First-principles data

When ThAg2As2 in P-3m1 is calculated with r²SCAN, the E_f is -0.71 eV atom⁻¹. When WO3 in Pnma is calculated with HSE06+D3, the E_f is -1.97 eV atom⁻¹. Measurements on WO3 (P21/c) find a formation enthalpy of -842.9 kJ/mol, or -2.184 eV/atom. We ran r²SCAN on GdCrO4 in I41/amd and found that its E_f is -2.79 eV atom⁻¹. We ran r²SCAN+rVV10 on Zn3Al2Sn3As8 in I-43m and found that its E_f is -0.30 eV atom⁻¹. When zinc hydride in I-42d is calculated with r²SCAN+rVV10, the E_f is 0.08 eV atom⁻¹. We ran r²SCAN+rVV10 on ZnAl2SnAs4 in I-4 and found that its E_f is -0.42 eV atom⁻¹. When In6MoO12 in R-3 is calculated with r²SCAN, the E_f is -1.88 eV atom⁻¹. We ran r²SCAN+rVV10 on Cs2ZnTe2 in C2/m and found that its E_f is -1.01 eV atom⁻¹. We ran GGA-PBEsol on LiAl7O2N6 in P2/m and found that its E_f is -1.78 eV atom⁻¹. When Cs3VMo2(SO4)6 in P-1 is calculated with r²SCAN+U, the E_f is -1.91 eV atom⁻¹. We ran r²SCAN on zincospiroffite (Zn2Te3O8) and found that its E_f is -1.30 eV atom⁻¹. Experiment gives it a formation enthalpy of -1722 kJ/mol (powder, 298.15 K, acid-solution calorimetry in 5 N HCl). We ran r²SCAN on TiNbCN in P4/mmm and found that its E_f is -1.23 eV atom⁻¹. When K2Ra2BaO4 in Cm is calculated with r²SCAN, the E_f is -2.09 eV atom⁻¹. When LaCu4P3 in P4/nmm is calculated with r²SCAN, the E_f is -0.56 eV atom⁻¹. When Li6LaSb3 in R-3m is calculated with r²SCAN, the E_f is -0.91 eV atom⁻¹. When LaSb2Se in Cmcm is calculated with rev-vdW-DF2, the E_f is -1.02 eV atom⁻¹.